Relaxed structures from a DFT study of InSb (F-43m) with Te on 1.56% of the Sb sites (2.3×10²⁰ cm⁻³); periodic array of neutral dopants, at the undoped r2SCAN+rVV10 lattice

They can include metastable forms, forms that only their symmetry keeps from distorting, and reference structures, such as a clean host or a free molecule. Many lattices were held, and may come from another functional.

A doped cell (64 In, 63 Sb and 1 Te atoms), relaxed in r2SCAN on the undoped crystal's lattice:
128
Lattice="0 13.0415 13.0415 13.0415 0 13.0415 13.0415 13.0415 0" pbc="T T T"
In 6.52 6.522 -0.001
Sb 1.638 1.608 1.622
Sb 4.891 4.89 1.631
Sb 8.152 8.15 1.631
Sb 11.434 11.403 1.622
Sb 4.901 1.63 4.891
Sb 1.638 4.899 4.913
Sb 8.151 4.89 4.892
Sb 11.411 8.14 4.891
Sb 4.891 8.151 4.893
Sb 8.143 11.403 4.913
Sb 14.68 11.403 4.868
Te 11.411 14.672 4.891
In 3.281 3.26 6.52
In 9.782 3.26 6.52
In 6.522 6.52 6.519
In 9.782 9.76 6.52
In 16.305 9.778 6.525
In 13.106 12.977 6.585
Sb 8.151 1.632 8.15
Sb 4.894 4.894 8.155
Sb 11.41 4.89 8.15
Sb 8.147 8.147 8.155
Sb 1.634 8.154 8.155
Sb 14.671 8.15 8.15
Sb 4.887 11.408 8.155
Sb 11.389 11.403 8.159
Sb 17.933 11.412 8.15
Sb 8.143 14.649 8.159
Sb 14.68 14.694 8.159
Sb 11.434 17.94 8.159
In 6.522 3.259 9.78
In 3.261 6.522 9.782
In 9.782 6.52 9.78
In 16.303 6.522 9.782
In 6.52 9.78 9.782
In 13.046 9.778 9.784
In 19.561 9.78 9.782
In 9.782 13.042 9.802
In 16.305 13.037 9.784
In 13.041 16.301 9.802
Sb 11.411 1.63 11.4
Sb 8.147 4.894 11.408
Sb 14.671 4.89 11.411
Sb 4.891 8.151 11.411
Sb 11.409 8.151 11.411
Sb 17.932 8.151 11.411
Sb 1.634 11.407 11.408
Sb 8.147 11.407 11.415
Sb 14.671 11.412 11.412
Sb 21.193 11.412 11.411
Sb 4.891 14.669 11.411
Sb 11.411 14.672 11.422
Sb 17.932 14.674 11.411
Sb 8.152 17.931 11.412
Sb 14.675 17.936 11.415
Sb 11.414 21.192 11.411
In 9.782 3.26 13.021
In 16.305 3.265 13.039
In 6.52 6.522 13.041
In 13.046 6.524 13.039
In 3.261 9.78 13.041
In 9.782 9.782 13.042
In 16.303 9.78 13.041
In 22.818 9.778 13.039
In 6.522 13.043 13.042
In 13.044 13.039 13.047
In 19.559 13.037 13.039
In 9.779 16.304 13.047
In 16.301 16.3 13.042
In 13.04 19.561 13.043
Sb 11.389 4.899 14.664
Sb 8.147 8.154 14.668
Sb 14.671 8.152 14.673
Sb 4.894 11.408 14.668
Sb 11.41 11.412 14.672
Sb 17.931 11.412 14.673
Sb 8.151 14.67 14.672
Sb 14.671 14.673 14.672
Sb 21.184 14.694 14.664
Sb 11.413 17.932 14.672
Sb 17.929 17.936 14.668
Sb 14.675 21.189 14.668
In 13.106 3.325 16.237
In 22.758 12.977 16.237
In 9.782 6.542 16.303
In 16.305 6.524 16.298
In 6.522 9.782 16.303
In 13.044 9.786 16.3
In 19.559 9.778 16.298
In 3.281 13.042 16.303
In 9.782 13.042 16.303
In 16.297 13.039 16.3
In 6.526 16.304 16.3
In 13.041 16.301 16.303
In 19.541 16.301 16.303
In 9.779 19.557 16.3
In 16.301 19.561 16.303
In 13.041 22.802 16.303
Sb 11.411 8.162 17.932
Sb 8.151 11.412 17.931
Sb 14.671 11.412 17.934
Sb 11.411 14.672 17.932
Sb 17.921 14.672 17.932
Sb 14.671 17.932 17.931
Sb 21.184 17.94 17.91
Sb 17.932 21.192 17.93
In 13.041 6.542 19.561
In 9.779 9.786 19.564
In 16.301 9.782 19.561
In 6.526 13.039 19.564
In 13.041 13.042 19.561
In 19.541 13.042 19.561
In 16.297 16.304 19.564
In 22.758 16.367 19.627
In 13.044 19.557 19.564
In 19.559 19.565 19.567
Sb 11.413 11.412 21.192
Sb 14.671 14.67 21.192
Sb 17.931 17.931 21.192
Sb 21.193 21.193 21.192
In 13.04 9.782 22.822
In 9.779 13.039 22.817
In 16.301 13.043 22.822
In 13.044 16.304 22.817
In 19.559 16.306 22.825
In 22.818 19.565 22.825
In 13.041 13.042 26.062
